Simulation summary

Q: What does DFT (PBE) give for KInSe2 (I-42d) (+1% biaxial strain in the (001) plane)?
A: The calculated lowest direct bandgap is 1.331 eV.
In the lab, KInSe2 (C2/c) shows an optical gap of 2.71 eV (at an unstated temperature, from a Tauc plot of absorption, on a film).

Q: What does TPSS give for monoclinic ordered In<sub>0.5</sub>Al<sub>1.5</sub>O<sub>3</sub> (#8)?
A: The calculated lowest direct bandgap is 3.635 eV.

Q: What does DFT (PBEsol) give for rhombohedral ordered Zn<sub>0.5</sub>Cd<sub>0.5</sub>Ga<sub>0.5</sub>Al<sub>1.5</sub>O<sub>4</sub> (#160) (under biaxial strain of +1.5% in the (0001) plane)?
A: The lowest Γ-point phonon frequency excluding acoustic modes (imaginary reported as negative) is 144.5 cm-1.

Q: What does DFT (PBEsol) give for tetragonal strontium ruthenium oxide SrRuO<sub>3</sub> (#140) (under biaxial strain of -1.6% in the (001) plane)?
A: The cell parameter a is 5.395 angstrom, the c-axis lattice parameter is 8.024 angstrom, the volumetric mass density is 6.732 g/cm³, the mean distance to the closest neighbouring atom is 2.072 angstrom, the distance from strontium to the closest atom in its first coordination shell is 2.508 angstrom and the longest Sr–neighbour distance in the first coordination sphere is 3.059 angstrom.
As measured, unstrained SrRuO3 (orthorhombic, Pnma) has a density of 6.484 g/cm³.

Q: What does DFT (LDA) give for monoclinic As<sub>3</sub>I<sub>3</sub>Sb<sub>4</sub> (#12) (under biaxial strain of -2% in the (001) plane)?
A: The average volume per atom is 29 Å³/atom.

Q: What does PET-OMat-S (machine-learned potential) give for antifluorite Ca<sub>2</sub>Ge (under biaxial strain of +3% in the (001) plane)?
A: The average volume per atom is 33 Å³/atom.
Measurements on unstrained Ca2Ge (P63mc) find a volume of 31.39 Å³/atom (diffraction).

Q: What does DFT (PBEsol) give for trigonal CHfMo<sub>5</sub>N<sub>5</sub> (#156) (under biaxial strain of -1.5% in the (11-20) plane)?
A: The density of electronic states g(E) within roughly 0.4 eV on either side of the Fermi level is 0.389 states/eV per atom, the ΔE vs. the undeformed cell is 10.88 meV/atom and the mean biaxial stress (tension positive) is -11.54 GPa.

Q: What does MACE-MPA-0 (machine-learned potential) give for B1 NZr (+3% biaxial strain parallel to (001), zero out-of-plane strain)?
A: The ΔE vs. the undeformed cell is 37.03 meV/atom and the mean biaxial stress (tension positive) is 14.67 GPa.